Task: estimate the PBEsol result for Ca$_6$As$_2$PI$_3$ in C2/m.
Answer: static k value 13

Task: estimate the GFN1-xTB (tight binding) result for clausthalite (PbSe).
Answer: volume per atom 26 A^3/atom
As measured, PbSe (Fm-3m) has a volume of 28.45 Å³/atom (120 K, diffraction).

Task: estimate the PBEsol result for white tin (Sn) (at 2 GPa).
Answer: minimum optical phonon frequency ω$_{min}$ at the Γ point (imaginary modes negative) 46.27 1/cm

Q: What does PBE give for YNi$_2$B$_2$C in I4/mmm?
A: The DOS near E$_F$ (about ±0.2 eV) is 0.478 states/eV per atom.

Task: estimate the PBEsol result for ordered Ga$_{0.5}$Al$_{0.5}$N in R3m.
Answer: S-wave velocity of the polycrystalline material 4.849 km s⁻¹ and Debye temperature (elastic) 722.7 K

Task: estimate the GFN1-xTB (tight binding) result for Cu in Fm-3m (at 4 GPa).
Answer: volume per atom 13 A^3/atom
Experiment gives Cu (Fm-3m) at ambient pressure a volume of 11.83 Å³/atom (diffraction).

Task: estimate the LDA result for rock-salt CaS in Fm-3m.
Answer: average ε$_∞$ 5.396, polarization-averaged long-wavelength refractive index 2.323 and extraordinary minus ordinary refractive index 0.000

Task: estimate the PET-OMAD-S (machine-learned potential) result for Ga2AlP2Sb in P3m1.
Answer: arithmetic mean of the Voigt and Reuss shear moduli 35.95 GPa, Young's modulus E in the Hill approximation 91.71 GPa, second-order elastic constant C$_{11}$ 119.5 GPa, second-order elastic constant C$_{12}$ 45.32 GPa, second-order elastic constant C$_{13}$ 36.76 GPa and second-order elastic constant C$_{33}$ 136.8 GPa

Q: What does PBEsol give for YScIn$_2$N$_4$ in I-4m2?
A: The K$_0$ is 179 GPa.

Q: What does PBE give for Pd2Si in Fm-3m?
A: The minimum optical phonon frequency ω$_{min}$ at the Γ point (imaginary modes negative) is 154.2 1/cm.

Task: estimate the PET-OMat-S (machine-learned potential) result for CdBeSSe in P3m1.
Answer: minimum optical phonon frequency ω$_{min}$ at the Γ point (imaginary modes negative) 64.05 1/cm, average κ$_L$ at room temperature 11.33 W/m-K, κ$_{lat}$ ⊥ c at room temperature 12.20 W/m-K, lattice contribution to the c-axis thermal conductivity at room temperature 9.597 W/m-K and average κ$_L$ at room temperature (isotopically pure) 11.94 W/m-K

Task: estimate the PBEsol result for YCo$_2$Si$_2$ in I4/mmm.
Answer: K$_0$ 159 GPa

Q: What does r2SCAN give for Ta2CSi in Pmm2 (on the lattice of W2CSi)?
A: The mean nearest-neighbour (NN) spacing is 2.286 Å and the mean first-shell distance ⟨R⟩ for the Ta site is 2.196 Å.

Q: What does PBEsol give for B2 ZrZn (remark: doubtful)?
A: The mean carrier speed at the Fermi energy is 2.852 10⁵ m/s.

Q: What does revPBE give for Nb$_3$Sb in Pm-3n (at 9 GPa) (remark: doubtful)?
A: The DOS near E$_F$ (about ±0.2 eV) is 0.453 states/eV per atom.

Task: estimate the PBEsol result for Pt$_2$Al$_3$ in P-3m1 (+1% uniaxial strain along [0001]).
Answer: unit cell dimension a 4.192 Å, unit cell dimension c 5.239 Å, density 9.812 g/cm³, mean nearest-neighbour (NN) spacing 2.528 Å, shortest Pt–neighbor distance in the first coordination shell 2.518 Å and longest Pt bond length in the first coordination shell 2.979 Å
As measured, unstrained Pt2Al3 (Ni2Al3 type, P-3m1) has a = 4.207, c = 5.173 Å (powder XRD with LaB6 standard). As measured, unstrained Pt2Al3 (phase not stated) has a density of 9.862 g/cm³ (phase stable below 1794 K, X-ray).

Q: What does LDA give for GePbC$_2$ in P-4m2?
A: The hole eff. mass (directional harmonic avg.) is 0.284 mₑ, the arithmetic mean of the Voigt and Reuss shear moduli is 114.1 GPa, the Young's modulus E in the Hill approximation is 274.1 GPa, the second-order elastic constant C$_{11}$ is 330.2 GPa and the second-order elastic constant C$_{12}$ is 30.54 GPa.

Task: estimate the PBEsol result for rhombohedral LaAlO3 in R-3c (-0.5% biaxial strain in the (0001) plane).
Answer: computed band gap 3.9 eV
In experiments on unstrained LaAlO3 (R-3c), the band gap is 5.6 eV (single crystal, optical measurement).

Task: estimate the PBEsol result for NbP in I4$_1$md.
Answer: volume per atom 16 A^3/atom

Task: estimate the LDA result for B2 RhGa in Pm-3m (remark: without LO-TO splitting).
Answer: highest-frequency Γ mode without LO–TO splitting 192 1/cm

Task: estimate the PBEsol result for CaCd$_2$P$_2$ in P-3m1.
Answer: minimum optical phonon frequency ω$_{min}$ at the Γ point (imaginary modes negative) 76.08 1/cm, average κ$_L$ at room temperature 3.545 W/m-K, κ$_{lat}$ ⊥ c at room temperature 3.810 W/m-K, lattice contribution to the c-axis thermal conductivity at room temperature 3.015 W/m-K and average κ$_L$ at room temperature (isotopically pure) 3.595 W/m-K

Task: estimate the PBE result for ordered Si$_{0.5}$Ge$_{0.5}$O$_2$ in I4$_1$md.
Answer: electron band mass 0.32 mₑ

Q: What does GFN1-xTB (tight binding) give for InB$_3$P$_4$ in I-42m (remark: without LO-TO splitting)?
A: The highest-frequency Γ mode without LO–TO splitting is 633 1/cm.

Task: estimate the PBE result for Ca$_3$NSb in Pm-3m (-3% biaxial strain in the (111) plane, other dimensions held) (remark: doubtful: the gap is so narrow that the bands may be inverted).
Answer: hole eff. mass (directional harmonic avg.) 0.118 mₑ